CuPt-ordered In0.5Al0.5P (space group R3m), under biaxial strain of -3% in the (0001) plane by HSE06@PBE => calculated minimum direct band gap 2.122 eV [lab value: In0.5Al0.5P (alloy, F-43m): smallest direct gap = 2.61 eV (film, 6e+17 carriers per cm³, p-type cladding layer in laser structure, photoreflectance)]
indium aluminum nitride (In2AlN3) (space group Cmc21), under biaxial strain of +2.25% in the (100) plane by HSE06@PBE => calculated minimum direct band gap 1.422 eV
ordered Ge0.25Si0.75O2 (space group Cmmm), under biaxial strain of -1.5% in the (001) plane by HSE06@PBE => calculated minimum direct band gap 6.138 eV
Si2GeN4 (space group P21/m), -1.2% biaxial strain in the (100) plane by HSE06@PBE => calculated minimum direct band gap 5.540 eV
KAsO2 (space group R-3m) by PW91 => calculated minimum direct band gap 1.669 eV
ordered Ca0.5Sr0.5ZrO3 (space group P4/mmm) by HSE06@PBE => calculated minimum direct band gap 5.620 eV
rubidium tantalum oxide (Rb3TaO8) (space group I-42m) by HSE06@PBE => calculated minimum direct band gap 6.056 eV
potassium zinc selenide (K6ZnSe4) (space group P63mc), at a pressure of 1.5 GPa by HSE06@PBE => calculated minimum direct band gap 2.619 eV
TiO2 (space group P6222), -3% biaxial strain in the (11-20) plane by HSE06 => calculated minimum direct band gap 5.279 eV [lab value: unstrained TiO2 (anatase, I41/amd): smallest direct gap = 3.5 eV]
Lu2CdS4 (space group Fd-3m) by HSE06@PBE => calculated minimum direct band gap 2.169 eV [lab value: band gap = 2.5 eV (powder, 300 K, optical)]
ordered SnS0.5Se1.5 (space group P-3m1), uniaxial strain ε = +1% along [1-100] by LDA => calculated minimum direct band gap 0.679 eV
lead tin titanium oxide (Pb2SnTiO6) (space group Pmm2) by PBE => calculated minimum direct band gap 1.911 eV
Na6SbBi (space group P-6m2), +0.5% uniaxial strain along [1-100] by r²SCAN => calculated minimum direct band gap 0.550 eV
ordered MoS0.5Se1.5 (space group Pmn21) by HSE06 => calculated minimum direct band gap 1.740 eV
β-Li2SO4 (space group P21/c) by PBEsol => calculated minimum direct band gap 6.151 eV
ordered In0.25Ga0.75Te (space group P3m1), uniaxial strain ε = -2% along [1-100] by HSE06@PBE => calculated minimum direct band gap 0.983 eV